Computed values

At the HSE06@PBE level, the (010) surface of Si2GeN4 (P21/m) (4.4 Å film) shows an IP of 6.72 eV. At the LDA level, a neutral missing Te atom (site 1 of 6) in a sheet of Bi3SbTe6 (20-atom supercell) (remark: doubtful) shows an IP of 5.16 eV. According to PBEsol, the (110) facet of TiO2(B) (7.1 Å thick film) has an IP of 7.37 eV. In the lab, TiO2 (P42/mnm) shows an ionisation energy of 8.2 eV ((110) face). According to HSE06, a two-dimensional (2D) nanosheet of GeSSe (P3m1) (number of layers: 1) (remark: doubtful) has an IP of 6.06 eV. According to revPBE, the (110) surface of chalcopyrite AgGaS2 (I-42d) (4.0 Å film) has an IP of 6.17 eV. According to WC, the (11-20) facet of GaN (11.1 Å thick film) has an IP of 5.87 eV. Experimentally, GaN (P63mc) has an ionisation energy of 7.5 eV (p-type; sum of electron affinity and band gap). At the PBEsol level, the (001) surface of thenardite (Na2SO4) (Fddd) (12.3 Å film) shows an IP of 7.02 eV. According to PBE, the (11-20) facet of Ga2CS (R3m) (5.3 Å thick film) has an IP of 4.91 eV. According to PBEsol, the (010) surface of Cd3HgZnTe5 (Cm) (6.8 Å film) has an IP of 5.16 eV. At the HSE06 level, the (010) facet of In2GaAs2Sb (Cm) (8.6 Å thick film) shows an IP of 5.14 eV. According to PBE, the (110) facet of chalcopyrite BeSnP2 (9.5 Å thick film) has an IP of 5.12 eV. At the PBEsol level, the (111) facet of Si (12.6 Å thick hydrogen-passivated film) shows an IP of 4.72 eV. At the PBEsol level, the (100) facet of ordered In0.6Al0.4P (I-4m2) (8.1 Å thick film) shows an IP of 5.32 eV. According to PBE, the (11-20) surface of CaGaAl2As (P3m1) (8.5 Å film) has an IP of 3.71 eV. According to rev-vdW-DF2, a (010)-oriented film of RuTe2 (~13 Å thick, outermost Te replaced by Se) has an IP of 5.13 eV. At the PBEsol level, the (110) facet of chalcopyrite MgSiAs2 (I-42d) (6.3 Å thick film) shows an IP of 5.10 eV. According to PBE, the (100) facet of ordered Ga0.5Al0.5N (Pmn2_1) (7.9 Å thick film) has an IP of 5.71 eV. At the LDA level, the (001) facet of rutile HfO2 (8.1 Å thick film) shows an IP of 5.30 eV. According to optB88-vdW, the (010) surface of Al4PAs2Sb (Cm) (6.1 Å film) has an IP of 5.31 eV. At the PBE level, a (10-10)-oriented film of CdTe (~12 Å thick) shows an IP of 5.32 eV. At the PW91 level, the (11-20) facet of Mg2AsI (R3m) (6.7 Å thick film) shows an IP of 4.95 eV. According to PBE, the (010) facet of SnGe2C3 (Imm2) (20.0 Å thick hydrogen-passivated film) has an IP of 4.23 eV. According to optB86b-vdW, the (11-20) facet of Ga2AlAs3 (P3m1) (10.0 Å thick film) has an IP of 5.18 eV. At the r2SCAN+rVV10 level, a two-dimensional (2D) nanosheet of PbBr2 (P3m1) (4 ML) (remark: doubtful) shows an IP of 7.03 eV. At the HSEsol level, the (10-10) facet of InN (12.2 Å thick film) shows an IP of 5.79 eV. According to PBE, the (100) facet of CdMnS2 (Pmn2_1) (4.1 Å thick film) has an IP of 5.10 eV. According to LAK, the (110) surface of zinc-blende BP (F-43m) (6.4 Å film) has an IP of 6.09 eV. According to RPBE+D3, the (110) surface of AlSb (F-43m) (17.4 Å film) has an IP of 4.76 eV. Measurements on it find an ionisation energy of 5.22 eV (single crystal, (110) face, 2e+17 carriers per cm³, 300 K, p-type, photoemission threshold). At the PBEsol level, the (100) surface of InGa2As3 (Imm2) (4.1 Å film) shows an IP of 5.16 eV. According to LDA, a two-dimensional (2D) nanosheet of CdCl2 (R-3m) (5 ML) has an IP of 8.07 eV. At the revPBE+D3(BJ) level, the (100) surface of K2HgO2 (I4/mmm) (5.8 Å film) shows an IP of 2.87 eV. According to PBE0@PBE, the (11-20) surface of GaAlPSb (R3m) (4.1 Å film) has an IP of 6.07 eV.